First-principles data

Compound  Space group  Case  experimental value  Functional  Remark  Result
AgLiTe  Cmme  -  -  PBEsol+D3(BJ)+SOC  -  calculated direct gap Eg,dir 2.029 eV
Ge₃Si  R3m  +1.5% biaxial strain in the (0001) plane  -  HSE06  -  calculated direct gap Eg,dir 0.730 eV; E_strain 5.889 meV per atom; average in-plane stress (tensile positive) 2.760 GPa
chalcopyrite BCuS₂  -  +0.5% uniaxial strain along [110]  unstrained BCuS2 (I-42d): band gap 3.61 eV (powder, UV-Vis diffuse reflectance)  PBEsol  -  calculated direct gap Eg,dir 1.591 eV
Ga₃Hf₂Ir₃Mg₃Ti  Imm2  +3.6% biaxial strain in the (001) plane  -  HISS  -  calculated direct gap Eg,dir 1.698 eV
MgO₆TeTi  P312  -  -  HSEsol  -  calculated direct gap Eg,dir 4.330 eV
Ge₃O₂Se₄  P1  -  -  MGGAC  -  calculated direct gap Eg,dir 2.408 eV
scheelite-type BaO₄W  I4₁/a  at 4.5 GPa  -  HSE06  -  calculated direct gap Eg,dir 6.397 eV
SiTe₂  I-42d  -  -  r2SCAN  -  calculated direct gap Eg,dir 1.780 eV
S₂Te  R-3m  +1.2% uniaxial strain along [11-20]  -  LDA  doubtful: the gap is so narrow that the bands may be crossed or inverted  calculated direct gap Eg,dir 0.457 eV
AgCuIn₂Se₂Te₂  P1  +2.25% shear strain between [010] and [100]  -  TPSSh  -  calculated direct gap Eg,dir 0.614 eV
FrLuS₂  P6₃/mmc  -  -  DD-r2SCANH  -  calculated direct gap Eg,dir 4.003 eV
CaLaSbTe  R3m  -  -  LAK  -  calculated direct gap Eg,dir 1.408 eV